{"compound": "ordered Sn0.25Si0.75O2", "space_group": "P3m1", "method": "SCAN", "calculated smallest direct gap [eV]": 3.883}
{"compound": "TaVO5", "space_group": "Pm", "system": "same cell size and shape as TaNbO5", "method": "DFT (LDA)", "remark": "doubtful", "calculated smallest direct gap [eV]": 0.925}
{"compound": "low quartz (SiO2)", "system": "+1% equibiaxial strain in (11-20)", "method": "HSE03", "calculated smallest direct gap [eV]": 7.499, "experiment": "unstrained SiO2 (P42/mnm): optical gap 8.75 eV (single crystal, 290 K, optical absorption threshold)"}
{"compound": "NaPdPSe4", "space_group": "I4/mcm", "system": "-1.5% equibiaxial strain in (100)", "method": "PBE0@PBE", "calculated smallest direct gap [eV]": 2.791}
{"compound": "ordered KTa0.5Nb0.5O3", "space_group": "Pm", "system": "(001) biaxial strain, ε∥ = -4.5%, ε⊥ = 0", "method": "HSE06@PBE", "calculated smallest direct gap [eV]": 4.497}
{"compound": "HfSn3O8", "space_group": "P-4m2", "system": "at 16 GPa", "method": "HSE06@PBE", "calculated smallest direct gap [eV]": 3.343}
{"compound": "ordered Ge0.9375Si0.0625", "space_group": "Pm", "system": "at 3 GPa", "method": "PBE0", "calculated smallest direct gap [eV]": 1.453}
{"compound": "TiSnS4", "system": "nanosheet, same cell size and shape as ZrSnS4", "method": "HSEsol", "calculated smallest direct gap [eV]": 1.439}
{"compound": "InGaAlN3", "space_group": "Cm", "method": "DFT-r2SCAN", "calculated smallest direct gap [eV]": 1.677}
{"compound": "ordered Mg0.25Zn0.75S0.75Se0.25", "space_group": "R3m", "method": "DFT-PBEsol", "calculated smallest direct gap [eV]": 1.585}
{"compound": "AgCdVO4", "space_group": "Pnma", "method": "LAK", "calculated smallest direct gap [eV]": 2.504}
{"compound": "Al4P3N", "space_group": "P-43m", "method": "HSE06@PBE", "calculated smallest direct gap [eV]": 1.431}
{"compound": "KInSe2", "space_group": "I-42d", "system": "+2% equibiaxial strain in (001)", "method": "PBEsol+D3(BJ)", "calculated smallest direct gap [eV]": 1.212, "experiment": "KInSe2 (C2/c): optical gap 2.71 eV (at an unstated temperature, from a Tauc plot of absorption, on a film)"}
{"compound": "ordered In0.25Al0.75N", "space_group": "Pm", "system": "+4.5% equibiaxial strain in (001)", "method": "GW (G0W0@PBE)", "calculated smallest direct gap [eV]": 2.862}
{"compound": "2H-ZnS", "system": "wurtzite input cell", "method": "revTPSS", "calculated smallest direct gap [eV]": 2.360, "experiment": "band gap 3.91 eV (2H, 2 K, gap at Gamma)"}
{"compound": "tetragonal GeO2", "system": "-1% [100] uniaxial strain", "method": "DFT (LDA)", "calculated smallest direct gap [eV]": 2.024, "experiment": "unstrained GeO2 (rutile, P42/mnm): band gap 4.68 eV (10 K, optical absorption)"}